Computed values

Within r2SCAN meta-GGA, ScCsO2 [P6_3/mmc] (on the lattice of CsLuO2) is found to have a lowest optical phonon at the zone centre (negative if imaginary) of 30.94 cm⁻¹.
Within r2SCAN meta-GGA, germanium disulfide [I-42d] (-2.4% uniaxial strain along [110]) is found to have a lowest optical phonon at the zone centre (negative if imaginary) of 101.8 cm⁻¹.
K2TiBr4Cl2 [I4/mmm] was studied in optB88-vdW (remark: without LO-TO splitting), where its top optical phonon equals 354 cm⁻¹.
Within HSE06 hybrid DFT, Sn3Cd5Se8 [R-3m] (-1.5% biaxial strain in the (0001) plane) is found to have a calculated band gap of 0.00 eV.
1T-HfSe2 [P-3m1] (-1.5% uniaxial strain along [11-20], other dimensions held) was studied in r²SCAN+D3(BJ), where its mean distance to the nearest neighbour equals 2.652 Å, its shortest distance from Se to its first shell of neighbours equals 2.652 Å and its longest distance from Se to its first shell of neighbours equals 2.663 Å.
Within DFT (PBEsol), Cu2CoSiS4 [Pc] (remark: not the ground state) is found to have an elastic Debye temperature of 388.2 K.
wurtzite boron phosphide (-1.6% uniaxial strain along [11-20]) was studied in GFN1-xTB (tight binding), where its lowest optical phonon at the zone centre (negative if imaginary) equals 191.3 cm⁻¹.
Within HSE06 hybrid DFT, Sr2CdO3 [P-3m1] is found to have a volume of 15.5 Å³ per atom.
L12 Au3Pt was studied in BEEF-vdW, where its density of states within about 0.2 eV of the Fermi level equals 0.473 states/eV per atom, its mean Fermi velocity equals 6.766 10⁵ m/s, its Drude plasma energy (mean over directions) equals 6.625 eV and its resistivity times mean free path, ρλ (mean over directions) equals 10.21 10⁻¹⁶ Ω m².
VNbCl6 [I4/mmm] was studied in DFT (PBEsol) (remark: not the ground state), where its density of states within about 0.4 eV of the Fermi level equals 0.629 states/eV per atom and its highest zone-centre vibration of the computed cell equals 367.6 cm⁻¹.
Within OFR2, ordered AlSnSe1.5S0.5 [Fmm2] (-3% uniaxial strain along [010]) is found to have a volume of 24.6 Å³ per atom.
Within r2SCAN meta-GGA, Zr3Ti3SiAs2 [P-62m] is found to have a density of states within about 0.2 eV of the Fermi level of 0.369 states/eV per atom.
RhLaSi [P4/nmm] was studied in DFT (PBEsol), where its density of states within about 0.2 eV of the Fermi level equals 0.827 states/eV per atom, its shear modulus (Hill average) equals 37.84 GPa, its Young's modulus (Hill average) equals 95.73 GPa, its elastic constant C11 equals 159.6 GPa, its elastic constant C12 equals 68.18 GPa and its elastic constant C13 equals 45.91 GPa.
ordered Mg0.25Zn0.75S [P-43m] (-1.5% biaxial strain in the (001) plane) was studied in GW (G₀W₀@r²SCAN), where its calculated smallest direct gap equals 3.907 eV. When Mg0.25Zn0.75S (alloy, P63mc) is measured, the band gap is 3.95 eV (film, 300 K, optical transmission).
Within TM, B27 titanium monosilicide is found to have a density of states within about 0.2 eV of the Fermi level of 0.289 states/eV per atom.
Within MS2, Rh3Ru [P4/mmm] is found to have a density of states within about 0.2 eV of the Fermi level of 1.164 states/eV per atom and a mean Fermi velocity of 5.048 10⁵ m/s.
ilmenite-type magnesium titanate (+2% biaxial strain in the (11-20) plane) was studied in DFT (PBEsol) (remark: without LO-TO splitting), where its top optical phonon equals 691 cm⁻¹. When unstrained MgTiO3 (R-3) is measured, the highest zone-centre phonon is 714 cm⁻¹ (powder, 293 K, Raman spectroscopy).
Within SevenNet-0 (machine-learned potential), Mg6SO3Se2 [P1] (+2% biaxial strain in the (100) plane) is found to have a volume of 18.5 Å³ per atom.
Au3AgZn2 [P4/mmm] was studied in HLE17, where its density of states within about 0.2 eV of the Fermi level equals 0.252 states/eV per atom.
Within AM05, AlPt2Ti [Fm-3m] (on the lattice of TiCu2Al) is found to have a density of states within about 0.2 eV of the Fermi level of 0.804 states/eV per atom and a mean Fermi velocity of 4.154 10⁵ m/s.
Within EAM (force field), Ni4Pt3Co [P4/mmm] is found to have a bulk modulus of 194 GPa.
Within DFT (PBEsol), TaAu [Cmme] is found to have a lowest optical phonon at the zone centre (negative if imaginary) of 46.07 cm⁻¹.
Within HSE06 hybrid DFT, VW2Nb2C5 [P3m1] is found to have a calculated band gap of 0.00 eV.
Within PET-OMat-S (machine-learned potential), Zn2Mg4S4TeSe [Cm] (remark: without LO-TO splitting) is found to have a top optical phonon of 339 cm⁻¹.